Simulation summary

* Al2SbAs in I-42d: HSE06+D3 volume 24.9 Å³ per atom
* Hf2ZrO in Cmmm: r²SCAN volume 17.3 Å³ per atom
* Y3Ca in No. 187: r²SCAN+rVV10 volume 34.9 Å³ per atom
* V2NbP in No. 63: r²SCAN volume 14.0 Å³ per atom
* Cu2MoO5 in C2/m: r²SCAN+rVV10 volume 13.0 Å³ per atom
* Ga2MgY2 in No. 127: r²SCAN volume 23.3 Å³ per atom
* zinc blende gallium nitride: r²SCAN volume 11.4 Å³ per atom [measured: GaN (P63mc): volume = 11.52 Å³/atom (diffraction)]
* NaGaTeSe in I212121: r²SCAN+rVV10 volume 28.9 Å³ per atom
* Zn4ErSr in No. 191: r²SCAN volume 21.9 Å³ per atom
* AuIrTh2 in No. 225: r²SCAN volume 24.1 Å³ per atom
* NdTl5S4 in No. 12: HSEsol volume 29.1 Å³ per atom
* Cu6Pd6La in No. 71: r²SCAN volume 14.6 Å³ per atom
* Pt3Ce3Sb4 in No. 220: r²SCAN volume 23.8 Å³ per atom
* MoTa8 in No. 139: r²SCAN volume 17.7 Å³ per atom
* silicon monosulfide in No. 62, spin-unpolarized: r²SCAN+D4 volume 19.0 Å³ per atom
* lithium yttrium molybdate in No. 2: r²SCAN volume 13.0 Å³ per atom [measured: volume = 13.00 Å³/atom (diffraction)]
* VCa2O4 in No. 139: r²SCAN volume 11.8 Å³ per atom
* Ir2SrO6 in No. 162: r²SCAN volume 14.1 Å³ per atom
* Li2CaSiO4 in I-42m: r²SCAN volume 10.2 Å³ per atom [measured: volume = 10.33 Å³/atom (diffraction)]
* cubic perovskite SrNbO3 in Pm-3m: r²SCAN volume 13.2 Å³ per atom [measured: SrNbO3 (Pnma): volume = 13.07 Å³/atom (diffraction)]
* ZrZn2In in P4/mmm: r²SCAN volume 18.1 Å³ per atom
* Ba4O3 in No. 166: r²SCAN+rVV10 volume 25.8 Å³ per atom
* Os2Th4Br3 in No. 164: vdW-DF-cx volume 29.4 Å³ per atom
* spinel tin nitride in No. 227: r²SCAN volume 13.2 Å³ per atom
* FeBi3O7 in No. 74: r²SCAN volume 13.8 Å³ per atom
* Nb3Se2 in No. 139: vdW-DF3-opt2 volume 19.4 Å³ per atom
* Sn4As3 in No. 166: r²SCAN+rVV10 volume 24.9 Å³ per atom [measured: volume = 24.76 Å³/atom (diffraction)]
* PbSe in Pm-3m: r²SCAN+rVV10 volume 26.1 Å³ per atom [measured: PbSe (Fm-3m): volume = 28.45 Å³/atom (120 K, diffraction)]
* CrNaRb2Cl6 in No. 225: HSE volume 26.7 Å³ per atom
* Mn2CuAl3 in Cmmm: r²SCAN volume 13.5 Å³ per atom
* Ca2Cu6As5 in C2/m: r²SCAN volume 17.0 Å³ per atom
* CaTlCsO3 in No. 63: r²SCAN0 volume 18.2 Å³ per atom